Simulation summary

Ni9Sb8Zn7 (No. 225) by PBE → lattice constant a 11.73 Å
AlIn3N2Sb2 (No. 25), -1.6% uniaxial strain along [010] by PBEsol → volume 22 Å³ per atom
Cd3O2S (No. 164) by PBEsol → density 7.349 g/cm³, mean distance to the nearest neighbour 2.437 Å, lattice constant a 3.495 Å, lattice constant c 8.573 Å, mean distance from the Cd site to its 6 nearest neighbours 2.477 Å
GeO6Ti2 (No. 21) by WC (remark: doubtful) → hole mass (harmonic mean over directions) 2.286 m_e
GaAlSb2 (P3m1), +1.5% uniaxial strain along [11-20] by PBE0@PBE → calculated band gap 1.4 eV
ordered PbS0.5Se0.5 (No. 166), at 4.5 GPa by LDA → volume 25 Å³ per atom
O6Pb2TiZr (No. 99), -3% biaxial strain in the (001) plane, other dimensions held by mBJ → calculated band gap 2.3 eV
SnGe13 (Cm) by GFN1-xTB (tight binding) → shear modulus (Hill average) 32.02 GPa, Young's modulus (Hill average) 83.19 GPa
MgO3Si (No. 12) by rigid-ion Morse (force field) → volume 10 Å³ per atom [measured: MgO3Si (Pbca): volume 10.43 Å³/atom (diffraction)]
In3Ga2AlN6 (Cm) by AM05 → hole mass (harmonic mean over directions) 0.237 m_e
ordered Zr0.5Ti0.5O2 (No. 115), at 12 GPa by rSCAN → calculated band gap 2.8 eV [measured: Zr0.5Ti0.5O2 (alloy, Pbcn) at ambient pressure: band gap 3.65 eV (diffuse reflectance at room temperature)]
N8SiZr5 (No. 82) by PET-OMat-S (machine-learned potential) → formation energy -1.4 eV per atom
CoCu2Sn (No. 225) by PBEsol (remark: not the ground state) → formation energy 0.2 eV per atom
C4PbSi4Sn (No. 156) by rev-vdW-DF2 → volume 15 Å³ per atom
O2V(R) by r²SCAN (remark: without LO-TO splitting) → highest zone-center phonon frequency 645 cm⁻¹ [measured: VO2 (low-temperature phase, P21/c): highest zone-centre phonon 710 cm⁻¹ (infrared-active, E perpendicular to a_m, infrared spectroscopy)]
ordered W0.25Mo0.75C (No. 25) by LDA → density of states within about 0.2 eV of the Fermi level 0.208 states/eV per atom
Co3NiSi4 (No. 146), +3% biaxial strain in the (0001) plane, other dimensions held by PBE → mean distance to the nearest neighbour 2.358 Å, shortest distance from Ni to its first shell of neighbours 2.356 Å, longest distance from Ni to its first shell of neighbours 2.784 Å
AsIMg2 (No. 160) by WC → mean electron effective mass 0.15 electron masses
C4GePb5 (No. 160) by MACE-MPA-0 (machine-learned potential) → volume 21 Å³ per atom
PbSiP2 (R3m), at 2 GPa by LDA → volume 24 Å³ per atom
Al4AsP2Sb (No. 25), -2% biaxial strain in the (010) plane by PBEsol → lattice constant a 3.944 Å, lattice constant b 8.175 Å, lattice constant c 5.568 Å, density 3.391 g/cm³, mean distance to the nearest neighbour 2.411 Å, shortest distance from Al to its first shell of neighbours 2.373 Å
ordered Hf0.25Zr0.75Se2 (No. 21) by PBE → volume 27 Å³ per atom
B6O (R-3m), -4.5% uniaxial strain along [0001], other dimensions held by r²SCAN → mean distance to the nearest neighbour 1.555 Å, shortest distance from O to its first shell of neighbours 1.491 Å, longest distance from O to its first shell of neighbours 1.491 Å
C2Ge3Si3Sn2 (No. 160), -2.4% biaxial strain in the (0001) plane by PBEsol → volume 18 Å³ per atom
ordered In0.5Al0.5P (No. 156), on the lattice of InGaP2 by optB88-vdW → hole mass (harmonic mean over directions) 0.277 m_e
Ba2O9PbZr3 (No. 123) by PBEsol → volume 14 Å³ per atom
MgN2Sn (No. 160), +3% biaxial strain in the (11-20) plane by PBEsol → lowest optical phonon at the zone centre (negative if imaginary) 118.5 cm⁻¹
CdMgO3Sn (No. 25) by MACE-MPA-0 (machine-learned potential) → formation energy -1.6 eV per atom
CSi7 (No. 115) by GFN1-xTB (tight binding) → elastic Debye temperature 606.7 K
Cu2MnGaSe4 (I-4) by PBE → volume 23 Å³ per atom
CdO6Sn2Zn (No. 146), -2.4% biaxial strain in the (0001) plane by LDA → mean electron effective mass 0.17 electron masses
B2 AuZn by PBE → lattice constant a 3.188 Å, density 13.45 g/cm³, mean distance to the nearest neighbour 2.761 Å [measured: a = 3.19 Å (diffraction)]